1. monoclinic YScSiO5 (space group C2/c, monoclinic): HSE calculated energy band gap 6.6 eV
2. cubic GaN3 (space group P-43m, cubic): HSE calculated energy band gap 4.4 eV
3. tetragonal AgHgCdInS4 (space group I-4, tetragonal): HSE calculated energy band gap 1.3 eV
4. orthorhombic Be2AlPSe2 (space group Cmc21, orthorhombic): HSE calculated energy band gap 3.4 eV
5. orthorhombic GaAlN2 (space group Pmn21, orthorhombic): HSE calculated energy band gap 4.3 eV
6. rhombohedral MgGa2As2 (space group R-3m, rhombohedral): HSE calculated energy band gap 0.0 eV
7. BeSiAs2 (space group P-4m2), start: r²SCAN: GW (G0W0 from r2SCAN) calculated energy band gap 1.6 eV
8. monoclinic HfTiNb4O8N4 (space group C2/m, monoclinic): HSE calculated energy band gap 3.2 eV
9. chalcopyrite MgSiN2 (space group I-42d): r2SCANh calculated energy band gap 4.8 eV [measured: MgSiN2 (wurtzite-type superstructure, orthorhombic, Pna21): band gap 5.6 eV (powder, X-ray absorption and emission spectroscopy)]
10. Mg2In3AlO8 (space group C2/m): HSE calculated energy band gap 3.4 eV
11. CAsOF7 (space group P21/c): HSE calculated energy band gap 7.4 eV
12. orthorhombic CsRb4Li4Mg6H7F14 (space group Cmmm, orthorhombic): HSE calculated energy band gap 6.3 eV
13. cubic Mn3Fe4Co8Ga (space group Pm-3m, cubic): r²SCAN calculated energy band gap 0.0 eV
14. tetragonal Cs2MgSnTe4 (space group I-42m, tetragonal): HSE calculated energy band gap 1.8 eV
15. orthorhombic Cs4HgCdSn2 (space group Pmma, orthorhombic): HSE calculated energy band gap 0.6 eV
16. Ga2SbAs (space group Pmn21): HSE calculated energy band gap 0.8 eV [measured: GaAs0.5Sb0.5 (alloy, F-43m): band gap 0.81 eV]
17. CuAu-ordered CuAlSe2 (space group P-4m2, tetragonal): HSE calculated energy band gap 1.9 eV [measured: CuAlSe2 (I-42d): band gap 2.67 eV (295 K)]
18. cubic MgPd3O4 (space group Pm-3n, cubic): HSE calculated energy band gap 0.4 eV
19. tetragonal BaMoO4 (space group I41/amd, tetragonal): HSE calculated energy band gap 5.4 eV [measured: BaMoO4 (scheelite, I41/a): optical gap 4.5 eV (powder, ball-milled 5 h at 500 rpm, crystallite size 24 nm, UV-Vis absorption)]
20. orthorhombic Ca10Se3F16 (space group Pmm2, orthorhombic): HSE calculated energy band gap 2.4 eV
21. triclinic NH4Zn4RhZr3F24 (space group P1, triclinic): HSE calculated energy band gap 4.4 eV
22. galena (PbS) (space group Fm-3m): HSE calculated energy band gap 0.9 eV [measured: band gap 0.41 eV (direct)]
23. orthorhombic GeSe (space group Pbam, orthorhombic): optB86b-vdW calculated energy band gap 0.4 eV [measured: GeSe (orthorhombic, Pnma): band gap 1.16 eV]
24. orthorhombic TlPbF3 (space group Pnma, orthorhombic): HSE calculated energy band gap 3.8 eV
25. rhombohedral SrSnN2 (space group R-3m, rhombohedral): HSE calculated energy band gap 2.2 eV
26. monoclinic HfZr7O12S4 (space group P21, monoclinic): HSE calculated energy band gap 2.1 eV
27. orthorhombic KGeH3 (space group Pnma, orthorhombic): r²SCAN calculated energy band gap 3.3 eV
28. rhombohedral LiCu3Re6Te3S8 (space group R-3c, rhombohedral): an optimally tuned hybrid with spin-orbit coupling calculated energy band gap 1.9 eV
29. cubic GaAl3O6 (space group Ia-3, cubic): HSE calculated energy band gap 6.2 eV [measured: GaAl3O6 (alloy, R-3c): band gap 7.88 eV (film, XPS energy-loss onset)]
30. orthorhombic BaNbO2N (space group Pmc21, orthorhombic): HSE calculated energy band gap 2.8 eV [measured: BaNbO2N (alloy, Pm-3m): band gap 1.8 eV (optical absorption edge)]
31. rhombohedral BiSe (space group R-3m, rhombohedral): HSE06+D3 calculated energy band gap 0.0 eV
32. orthorhombic CsKPdP2 (space group Cmcm, orthorhombic): r2SCAN+rVV10 calculated energy band gap 1.1 eV